{"compound": "ZrSi2O6", "space_group": "C2, no. 5", "system": "-1% uniaxial deformation along [100]", "method": "DFT (PBE)", "unit-cell parameter a [angstrom]": 9.882, "b-axis length [angstrom]": 5.010, "c-axis lattice parameter [angstrom]": 5.928, "calculated density [g/cc]": 2.756, "average nearest-neighbor distance [angstrom]": 1.668, "distance from silicon to the closest atom in its first coordination shell [angstrom]": 1.628}
{"compound": "Sn3GeO4", "space_group": "Cm, no. 8", "method": "rev-vdW-DF2", "unit-cell parameter a [angstrom]": 5.024, "b-axis length [angstrom]": 4.623, "c-axis lattice parameter [angstrom]": 11.83, "calculated density [g/cc]": 5.957, "average nearest-neighbor distance [angstrom]": 2.081, "β (conventional cell) [degrees]": 91.31}
{"compound": "W4GeSi7", "space_group": "Pm, no. 6", "system": "+0.8% equibiaxial strain in (001)", "method": "DFT (PBE)", "unit-cell parameter a [angstrom]": 4.611, "b-axis length [angstrom]": 4.627, "c-axis lattice parameter [angstrom]": 7.920, "calculated density [g/cc]": 9.873, "average nearest-neighbor distance [angstrom]": 2.611, "distance from germanium to the closest atom in its first coordination shell [angstrom]": 2.653}
{"compound": "Pd2AuIn", "space_group": "Fm-3m", "system": "at 5 GPa", "method": "DFT (LDA)", "unit-cell parameter a [angstrom]": 6.287, "calculated density [g/cc]": 14.02, "average nearest-neighbor distance [angstrom]": 2.722, "distance from indium to the closest atom in its first coordination shell [angstrom]": 2.722, "maximum first-shell bond length around indium [angstrom]": 2.722, "volumetric strain [%]": -2.523}
{"compound": "Ba2CuTlO5 (Tl-1201)", "method": "DFT (PBE)", "unit-cell parameter a [angstrom]": 3.840, "c-axis lattice parameter [angstrom]": 9.793, "calculated density [g/cc]": 7.160, "average nearest-neighbor distance [angstrom]": 2.246, "distance from barium to the closest atom in its first coordination shell [angstrom]": 2.748, "maximum first-shell bond length around barium [angstrom]": 2.881, "measured": "a = 3.869, c = 9.694 Å (Tl-1201, nominal formula, not superconducting above 4.2 K)"}
{"compound": "Tb2YCo13C2", "space_group": "P6/mmm, no. 191", "method": "DFT (PBE)", "unit-cell parameter a [angstrom]": 4.982, "c-axis lattice parameter [angstrom]": 10.59}
{"compound": "Na6S5O", "space_group": "P31m, no. 157", "system": "+3.6% equibiaxial strain in (0001)", "method": "DFT (PBEsol)", "unit-cell parameter a [angstrom]": 7.698, "c-axis lattice parameter [angstrom]": 5.231, "calculated density [g/cc]": 1.944, "average nearest-neighbor distance [angstrom]": 2.286, "distance from sodium to the closest atom in its first coordination shell [angstrom]": 2.285, "maximum first-shell bond length around sodium [angstrom]": 3.549}
{"compound": "Mg4PdZn", "space_group": "C2/m, no. 12", "system": "-1% uniaxial deformation along [010]", "method": "DFT (PBE)", "unit-cell parameter a [angstrom]": 10.70, "b-axis length [angstrom]": 3.288, "c-axis lattice parameter [angstrom]": 6.684, "calculated density [g/cc]": 4.001, "average nearest-neighbor distance [angstrom]": 2.765, "distance from palladium to the closest atom in its first coordination shell [angstrom]": 2.748}
{"compound": "LiAsVO4", "space_group": "Cmcm, no. 63", "method": "PBE+U", "unit-cell parameter a [angstrom]": 5.784, "b-axis length [angstrom]": 8.848, "c-axis lattice parameter [angstrom]": 6.272}
{"compound": "Au2Ag3In5Sn2", "space_group": "Cm", "method": "DFT (PBEsol)", "unit-cell parameter a [angstrom]": 10.28, "b-axis length [angstrom]": 4.533, "c-axis lattice parameter [angstrom]": 11.77, "calculated density [g/cc]": 9.751, "average nearest-neighbor distance [angstrom]": 2.869, "β (conventional cell) [degrees]": 108.2}
{"compound": "SnSi2O6", "space_group": "C2, no. 5", "system": "-0.5% uniaxial deformation along [100]", "method": "DFT (PBE)", "unit-cell parameter a [angstrom]": 9.316, "b-axis length [angstrom]": 4.967, "c-axis lattice parameter [angstrom]": 5.776, "calculated density [g/cc]": 3.366, "average nearest-neighbor distance [angstrom]": 1.669, "distance from tin to the closest atom in its first coordination shell [angstrom]": 1.951}
{"compound": "β′-MoO3", "space_group": "P21/c, no. 14", "system": "+1% equibiaxial strain in (001)", "method": "DFT (PBEsol)", "unit-cell parameter a [angstrom]": 7.328, "b-axis length [angstrom]": 7.726, "c-axis lattice parameter [angstrom]": 10.73, "calculated density [g/cc]": 4.304, "average nearest-neighbor distance [angstrom]": 1.768, "distance from oxygen to the closest atom in its first coordination shell [angstrom]": 1.733, "measured": "MoO3 (P21/c): a = 7.425 Å (neutron powder diffraction, on the paper's own axes); unstrained MoO3 (Pnma): density 4.69 g/cm³ (298 K)"}
{"compound": "Ag11CuSn4", "space_group": "Fmm2, no. 42", "system": "-1.5% equibiaxial strain in (010)", "method": "DFT (r2SCAN)", "unit-cell parameter a [angstrom]": 9.407, "b-axis length [angstrom]": 12.12, "c-axis lattice parameter [angstrom]": 10.25, "calculated density [g/cc]": 9.811, "average nearest-neighbor distance [angstrom]": 2.876, "distance from silver to the closest atom in its first coordination shell [angstrom]": 2.865}
{"compound": "SrBiO2I", "space_group": "Cmcm, no. 63", "system": "-1% uniaxial deformation along [100]", "method": "DFT (PBEsol)", "unit-cell parameter a [angstrom]": 5.791, "b-axis length [angstrom]": 13.46, "c-axis lattice parameter [angstrom]": 5.744, "calculated density [g/cc]": 6.758, "average nearest-neighbor distance [angstrom]": 2.527, "distance from strontium to the closest atom in its first coordination shell [angstrom]": 2.460, "measured": "SrBiO2I (Cmcm): a = 5.872, b = 13.534, c = 5.736 Å (diffraction, on the paper's own axes)"}
{"compound": "SnSi2Ge3", "space_group": "Imm2, no. 44", "system": "-1% uniaxial deformation along [010]", "method": "DFT (PBEsol)", "unit-cell parameter a [angstrom]": 4.045, "b-axis length [angstrom]": 12.00, "c-axis lattice parameter [angstrom]": 5.748, "calculated density [g/cc]": 4.676, "average nearest-neighbor distance [angstrom]": 2.422, "distance from tin to the closest atom in its first coordination shell [angstrom]": 2.594}
{"compound": "ST12 Ge", "method": "DFT (PBE)", "unit-cell parameter a [angstrom]": 6.014, "c-axis lattice parameter [angstrom]": 7.173, "calculated density [g/cc]": 5.578, "average nearest-neighbor distance [angstrom]": 2.523, "distance from germanium to the closest atom in its first coordination shell [angstrom]": 2.523, "maximum first-shell bond length around germanium [angstrom]": 2.552, "measured": "a = 5.93, c = 6.98 Å (γ, tP12, metastable, decompressed from β-Ge), density 5880 kg/m³ (γ, tP12, metastable, decompressed from high pressure)"}
{"compound": "ScGaO3", "space_group": "R3c, no. 161", "system": "under 10 GPa pressure", "method": "DFT (PBE)", "unit-cell parameter a [angstrom]": 5.147, "c-axis lattice parameter [angstrom]": 13.57, "calculated density [g/cc]": 5.206, "average nearest-neighbor distance [angstrom]": 1.948, "distance from scandium to the closest atom in its first coordination shell [angstrom]": 2.039, "maximum first-shell bond length around scandium [angstrom]": 2.165}
{"compound": "TaSn3Se8", "space_group": "P2/m", "system": "-0.5% biaxial strain in the (010) plane", "method": "r2SCAN+D3(BJ)", "unit-cell parameter a [angstrom]": 6.157, "b-axis length [angstrom]": 3.733, "c-axis lattice parameter [angstrom]": 13.36, "calculated density [g/cc]": 6.319, "average nearest-neighbor distance [angstrom]": 2.648, "distance from tin to the closest atom in its first coordination shell [angstrom]": 2.686}
{"compound": "Sc3InN4", "space_group": "P4/mmm, no. 123", "method": "DFT (PBE)", "unit-cell parameter a [angstrom]": 3.224, "c-axis lattice parameter [angstrom]": 9.188, "calculated density [g/cc]": 5.315, "average nearest-neighbor distance [angstrom]": 2.246}
{"compound": "Sr2HfTiO6", "space_group": "I4/m, no. 87", "method": "DFT (PBEsol)", "unit-cell parameter a [angstrom]": 5.601, "c-axis lattice parameter [angstrom]": 8.042, "calculated density [g/cc]": 6.552, "average nearest-neighbor distance [angstrom]": 2.098}
{"compound": "In2Ga6Se5S3", "space_group": "P3m1, no. 156", "system": "-0.75% equibiaxial strain in (0001)", "method": "r2SCAN+D3(BJ)", "unit-cell parameter a [angstrom]": 3.719, "calculated density [g/cc]": 4.882, "average nearest-neighbor distance [angstrom]": 2.449, "distance from gallium to the closest atom in its first coordination shell [angstrom]": 2.370, "maximum first-shell bond length around gallium [angstrom]": 2.610, "ε⊥ (normal to the (0001) plane) [%]": 0.374}
{"compound": "MgCu4Sn", "space_group": "F-43m, no. 216", "method": "DFT (r2SCAN)", "unit-cell parameter a [angstrom]": 6.992, "calculated density [g/cc]": 7.719, "average nearest-neighbor distance [angstrom]": 2.608, "distance from tin to the closest atom in its first coordination shell [angstrom]": 2.900, "maximum first-shell bond length around tin [angstrom]": 3.028, "measured": "a = 7.044 Å (cubic, ordered Cu2Mg (C15) type, X-ray diffraction)"}
{"compound": "Cs2LiVS4", "space_group": "Fddd, no. 70", "system": "-1.2% uniaxial deformation along [010]", "method": "DFT (PBEsol)", "unit-cell parameter a [angstrom]": 5.815, "b-axis length [angstrom]": 13.47, "c-axis lattice parameter [angstrom]": 24.16, "calculated density [g/cc]": 3.173, "average nearest-neighbor distance [angstrom]": 2.513, "distance from cesium to the closest atom in its first coordination shell [angstrom]": 3.495, "measured": "Cs2LiVS4 (Fddd): a = 5.832, b = 13.61, c = 24.177 Å (X-ray diffraction, on the paper's own axes)"}
{"compound": "Pb3Ti2SnO9", "space_group": "P4mm", "system": "-0.8% biaxial strain in the (001) plane", "method": "DFT (r2SCAN)", "unit-cell parameter a [angstrom]": 3.930, "c-axis lattice parameter [angstrom]": 12.75, "calculated density [g/cc]": 8.269, "average nearest-neighbor distance [angstrom]": 2.045, "distance from titanium to the closest atom in its first coordination shell [angstrom]": 1.784, "maximum first-shell bond length around titanium [angstrom]": 2.352}
{"compound": "CoSbO3", "space_group": "P4mm, no. 99", "system": "+0.8% equibiaxial strain in (001)", "method": "rev-vdW-DF2", "unit-cell parameter a [angstrom]": 3.674, "c-axis lattice parameter [angstrom]": 4.694, "calculated density [g/cc]": 5.993, "average nearest-neighbor distance [angstrom]": 1.936, "distance from oxygen to the closest atom in its first coordination shell [angstrom]": 1.755, "maximum first-shell bond length around oxygen [angstrom]": 2.206}
{"compound": "Mg2CrAg5C2", "space_group": "P4/mbm, no. 127", "method": "DFT (PBE)", "unit-cell parameter a [angstrom]": 9.239, "c-axis lattice parameter [angstrom]": 3.636}
{"compound": "SnGeO4", "space_group": "Cmmm, no. 65", "system": "+2% uniaxial deformation along [001]", "method": "DFT (PBE)", "unit-cell parameter a [angstrom]": 6.468, "b-axis length [angstrom]": 6.609, "c-axis lattice parameter [angstrom]": 3.145, "calculated density [g/cc]": 6.307, "average nearest-neighbor distance [angstrom]": 1.953, "distance from tin to the closest atom in its first coordination shell [angstrom]": 2.066}
{"compound": "V2Sn2S7Se", "space_group": "P3m1", "method": "PBE+D3(BJ)", "unit-cell parameter a [angstrom]": 3.496, "c-axis lattice parameter [angstrom]": 22.62, "calculated density [g/cc]": 4.459, "average nearest-neighbor distance [angstrom]": 2.479, "distance from tin to the closest atom in its first coordination shell [angstrom]": 2.537, "maximum first-shell bond length around tin [angstrom]": 2.539}
{"compound": "2H-CuAlO2", "space_group": "P63/mmc", "system": "+2.4% biaxial strain in the (0001) plane", "method": "DFT (PBEsol)", "unit-cell parameter a [angstrom]": 2.919, "c-axis lattice parameter [angstrom]": 11.20, "calculated density [g/cc]": 4.925, "average nearest-neighbor distance [angstrom]": 1.873, "distance from copper to the closest atom in its first coordination shell [angstrom]": 1.853, "maximum first-shell bond length around copper [angstrom]": 1.853, "measured": "unstrained CuAlO2 (delafossite, 2H, P63/mmc): a = 2.863, c = 11.314 Å; unstrained CuAlO2 (rhombohedral, R-3m): density 5.104 g/cm³ (X-ray)"}
{"compound": "SnPtSe4", "space_group": "P2/c, no. 13", "system": "-1.6% uniaxial deformation along [010]", "method": "rev-vdW-DF2", "unit-cell parameter a [angstrom]": 5.897, "b-axis length [angstrom]": 7.518, "c-axis lattice parameter [angstrom]": 6.566, "calculated density [g/cc]": 7.216, "average nearest-neighbor distance [angstrom]": 2.562, "distance from tin to the closest atom in its first coordination shell [angstrom]": 2.707}
{"compound": "TiGaSb", "space_group": "Fdd2", "system": "+1.6% biaxial strain in the (010) plane", "method": "DFT (PBEsol)", "unit-cell parameter a [angstrom]": 5.340, "b-axis length [angstrom]": 9.140, "c-axis lattice parameter [angstrom]": 9.043, "calculated density [g/cc]": 7.204, "average nearest-neighbor distance [angstrom]": 2.727, "distance from titanium to the closest atom in its first coordination shell [angstrom]": 2.714}
{"compound": "chalcopyrite AgInSe2", "system": "under 6 GPa pressure", "method": "DFT (PBEsol)", "unit-cell parameter a [angstrom]": 5.904, "c-axis lattice parameter [angstrom]": 11.46, "calculated density [g/cc]": 6.331, "average nearest-neighbor distance [angstrom]": 2.527, "distance from silver to the closest atom in its first coordination shell [angstrom]": 2.522, "maximum first-shell bond length around silver [angstrom]": 2.522, "measured": "AgInSe2 (chalcopyrite, I-42d) at ambient pressure: a = 6.102, c = 11.69 Å (298 K), density 5.81 g/cm³ (X-ray)"}